First-principles data

rev-vdW-DF2 gives a two-dimensional crystal of ordered GeTe<sub>0.5</sub>Se<sub>0.5</sub> in Pmc2<sub>1</sub> (2 monolayers) (remark: doubtful: the cells may differ in a second way, such as a distortion that only some of them made, so their differences needn't come from the stated change) a hole mass (harmonic mean over directions) of 0.196 m_e.
PBE+D3(BJ) gives a two-dimensional crystal of 4H-SnS<sub>2</sub> (2 monolayers) a hole mass (harmonic mean over directions) of 0.475 m_e.
DFT-PBEsol predicts that Zn6AsP2Br3 in P2 has a hole mass (harmonic mean over directions) of 0.285 m_e.
DFT-r2SCAN predicts that Al3AsPSb in C2221 has a hole mass (harmonic mean over directions) of 0.273 m_e.
DFT-PBE predicts that GaSc<sub>3</sub>B<sub>2</sub>N<sub>6</sub> in Cm has a hole mass (harmonic mean over directions) of 1.048 m_e.
DFT-PBEsol predicts that chalcopyrite AgAlSe<sub>2</sub> has a hole mass (harmonic mean over directions) of 0.324 m_e and a highest zone-centre vibration of the computed cell of 352.6 cm⁻¹.
optB88-vdW gives Sn<sub>4</sub>Ge<sub>4</sub>Te<sub>9</sub>S<sub>3</sub> in P1 a hole mass (harmonic mean over directions) of 0.705 m_e.
rev-vdW-DF2 gives a two-dimensional crystal of CdI2-type MgCl<sub>2</sub> (1-layer slab) a hole mass (harmonic mean over directions) of 0.955 m_e.
r2SCAN+D3(BJ) gives Be2Br3Cl in Cm a hole mass (harmonic mean over directions) of 3.232 m_e and an energy of mixing from BeBr2 and BeCl2 in the Ibam structure of 2.470 meV/atom.
DFT-PBE predicts that Al3InPAs2Sb in Pmm2 (remark: doubtful) has a hole mass (harmonic mean over directions) of 0.184 m_e.
DFT-PBEsol predicts that Li4SrN2 in I41/amd has a hole mass (harmonic mean over directions) of 4.307 m_e.
DFT (LDA) gives α-GeS (remark: doubtful) a hole mass (harmonic mean over directions) of 0.474 m_e. Experiment gives it a hole mass of 1.59 m_e (orthorhombic layered, along b, 77 K, ARPES).
GLLB-SC gives a two-dimensional crystal of α-HfNCl (1-layer slab) a hole mass (harmonic mean over directions) of 0.405 m_e.
DFT (LDA) predicts that Y<sub>3</sub>In<sub>3</sub>Al<sub>2</sub>N<sub>8</sub> in Cm (remark: doubtful) has a hole mass (harmonic mean over directions) of 0.736 m_e.
DFT-PBE predicts that InGa2Al2As5 in Cm has a hole mass (harmonic mean over directions) of 0.102 m_e.
DFT-r2SCAN gives K<sub>3</sub>B<sub>2</sub>TaNb<sub>2</sub>O<sub>12</sub> in Amm2 (remark: doubtful) a hole mass (harmonic mean over directions) of 3.056 m_e.
revTPSS predicts that In4Ga4AsP7 in Pm has a hole mass (harmonic mean over directions) of 0.161 m_e.
AM05 gives BaSrZrTiO<sub>6</sub> in Pm a hole mass (harmonic mean over directions) of 1.323 m_e.
rSCAN predicts that a two-dimensional crystal of Sb<sub>2</sub>Se<sub>3</sub> in Pnma (2 monolayers) has a hole mass (harmonic mean over directions) of 0.718 m_e.
r2SCAN+rVV10 gives Ga3Al2InN6 in P31m a hole mass (harmonic mean over directions) of 0.528 m_e, a shear modulus (Hill average) of 107.1 GPa, a Young's modulus (Hill average) of 271.4 GPa, a highest zone-centre vibration of the computed cell of 753.9 cm⁻¹, a Poisson's ratio (Hill average) of 0.267 and a Vickers hardness (empirical estimate) of 16.17 GPa.
DFT-r2SCAN predicts that In2Ga4P3As3 in Cm has a hole mass (harmonic mean over directions) of 0.179 m_e and an energy of mixing from In2PAs and Ga2PAs in the P3m1 structure of 6.975 meV/atom.
r2SCAN+D4 predicts that a two-dimensional crystal of ordered AlSe<sub>0.5</sub>S<sub>0.5</sub> in P6<sub>3</sub>mc (1-layer slab) has a hole mass (harmonic mean over directions) of 2.352 m_e.
DFT-PBEsol predicts that YAl<sub>4</sub>N<sub>5</sub> in C2/m has a hole mass (harmonic mean over directions) of 0.506 m_e.
DFT (LDA) gives ZnCdTiSnO6 in R3 (remark: doubtful) a hole mass (harmonic mean over directions) of 2.199 m_e.